PET-MAD-S 1.6 (machine-learned potential) run on In₃AsS₂ in C2/m finished: atomic volume = 22.6 A^3/atom
bond-order (force field) run on zinc-blende CdTe in F-43m, -2% biaxial strain in the (110) plane finished: atomic volume = 33.3 A^3/atom [observed: unstrained CdTe (F-43m): volume 34.01 Å³/atom (diffraction)]
DFT (PBEsol) run on La2C2N4ClF in Pm finished: Debye temperature from elastic constants = 370.1 K
BEEF-vdW run on TiNbCu3Al in Amm2 finished: near-Fermi-level density of states (DOS, window half-width ≈ 0.2 eV) = 0.871 states/eV per atom
DFT (PBEsol) run on chalcopyrite CuInTe₂ (remark: without LO-TO splitting) finished: highest-frequency Γ mode without LO–TO splitting = 180 cm^-1
hybrid DFT (HSE06) run on BeZn₅Se₆ in P3m1 finished: calculated lowest direct bandgap = 2.714 eV
hybrid DFT (HSE06) run on Cd₅ZnS₄Te₂ in Cm finished: theoretical density = 5.078 g cm⁻³, average nearest-neighbor distance ⟨d_NN⟩ = 2.538 angstrom, lattice parameter along the a axis = 15.76 angstrom, b-axis length = 4.277 angstrom, c lattice constant = 10.17 angstrom, conventional unit-cell parameter β = 105.2 deg
DFT (r2SCAN) run on W3Ta in R-3m, on the lattice of W3Fe finished: average nearest-neighbor distance ⟨d_NN⟩ = 2.680 angstrom, average of the 8 shortest interatomic distances from the Ta site = 2.688 angstrom
DFT (r2SCAN) run on SbGa₄As₅ in R3m finished: theoretical density = 5.189 g cm⁻³, average nearest-neighbor distance ⟨d_NN⟩ = 2.481 angstrom, lattice parameter along the a axis = 4.008 angstrom, c lattice constant = 53.52 angstrom, average of the 4 shortest interatomic distances from the Sb site = 2.850 angstrom
DFT (r2SCAN) run on Ti₄C₂GeZn in P6̄m2, lattice parameters set to Ti₄C₂GeSn values finished: bulk resistivity at room temperature = 30.2 μΩ cm
r2SCAN+SOC run on TiAl3-type Pd3In in I4/mmm finished: near-Fermi-level density of states (DOS, window half-width ≈ 0.2 eV) = 0.377 states/eV per atom, avg. Fermi velocity v_F = 6.975 10⁵ m/s
DFT (PBEsol) run on NaCl-type CrC, (110) biaxial strain, ε = +1.6% finished: atomic volume = 8.4 A^3/atom
PBEsol on HSE06 bands+SOC run on zinc-blende GaAs, (110) biaxial strain, ε = +1% finished: isotropic average of the electron mobility at T = 300 K = 10200 cm² V⁻¹ s⁻¹, directionally averaged electron mobility in the plane of the applied strain at T = 300 K = 10150 cm² V⁻¹ s⁻¹, electron mobility μ_⊥ (perpendicular to the strained plane, T = 300 K) = 10310 cm² V⁻¹ s⁻¹, directionally averaged hole mobility at 300 K = 594.3 cm² V⁻¹ s⁻¹, μ_p (∥ strained plane, avg., 300 K) = 323.2 cm² V⁻¹ s⁻¹, hole drift mobility perpendicular to the plane of strain (T = 300 K) = 1137 cm² V⁻¹ s⁻¹ [observed: unstrained GaAs (F-43m): hole mobility 400 cm²/(V s) (low field); unstrained GaAs (ZnS type, F-43m): electron mobility 8500 cm²/(V s)]
DFT (PBEsol) run on Ta₂W₃Ru₄ in P3̄m1, lattice parameters set to Ta₂W₃Mo₄ values finished: calculated bandgap = 0.00 eV
mBEEF run on MgZnP in C2/m finished: enthalpy of formation = -0.37 eV/atom
PET-OMat-S (machine-learned potential) run on SrMnRhP₂ in I4̄m2 (remark: without LO-TO splitting) finished: highest-frequency Γ mode without LO–TO splitting = 376 cm^-1
r2SCAN+D3(BJ) run on NbReMo₂Se₈ in Pmm2 finished: atomic volume = 20.5 A^3/atom
DFT (PBEsol) run on CsHgBiF6 in P312 finished: atomic volume = 23.0 A^3/atom
TPSS run on Ti₆HfAl in P6̄m2 finished: atomic volume = 17.4 A^3/atom
DFT (r2SCAN) run on Mg2CuAlSe4 in I-42m, -1.5% biaxial strain in the (100) plane finished: atomic volume = 23.6 A^3/atom
TM run on Ti₂MoCu in P4/mmm finished: atomic volume = 15.0 A^3/atom
DFT (r2SCAN) run on Ru₅Al in P6̄2m, lattice parameters set to Cu₅Al values finished: bulk resistivity at room temperature = 30.9 μΩ cm
DFT (LDA) run on TaNiSi in P-6m2 finished: near-Fermi-level density of states (DOS, window half-width ≈ 0.2 eV) = 0.503 states/eV per atom, avg. Fermi velocity v_F = 2.620 10⁵ m/s
DFT (r2SCAN) run on Mg₂CuInS₄ in I4̄2m finished: atomic volume = 21.9 A^3/atom
DFT (r2SCAN) run on AuPd₃ in I4/mmm, lattice parameters set to AuCu₃ values finished: average nearest-neighbor distance ⟨d_NN⟩ = 2.641 angstrom, average of the 12 shortest interatomic distances from the Pd site = 2.642 angstrom
rMS-RPBEl run on Mg3ZnO2S2 in C2 (remark: doubtful: it includes the strain energy of another functional's geometry) finished: ΔE_mix vs. I4̄2d Zn₂OS and I4̄2d Mg₂OS = -4.539 meV atom⁻¹
DFT (PBEsol) run on ZrRuRhGa in F4̄3m finished: incompressibility = 211 GPa
PET-MAD-S 1.6+D3(BJ) (machine-learned potential) run on Be₂Cl₃I in Cm finished: enthalpy of formation = -1.47 eV/atom
DFT (PBEsol) run on IrPd in R3̄m finished: ρ_ab (phonon-limited, 300 K) = 9.953 μΩ cm, phonon resistivity ρ_ph parallel to c at T = 300 K = 7.428 μΩ cm, electron-phonon coupling constant λ = 0.441, electronic mean free path at T = 300 K = 5.610 nm
PET-MAD-S 1.6 (machine-learned potential) run on KGaSnS₄ in I4̄, +1.5% biaxial strain parallel to (001), zero out-of-plane strain finished: strain energy per atom = 2.302 meV atom⁻¹, mean in-plane normal stress in the tension-positive convention = 0.844 GPa
DFT (PBEsol) run on Zr₆Al₂P in P6̄2m finished: incompressibility = 120 GPa
hybrid DFT (HSE06) run on TiAgCuSn in F-43m, on the lattice of TiRhCuSn finished: calculated bandgap = 0.00 eV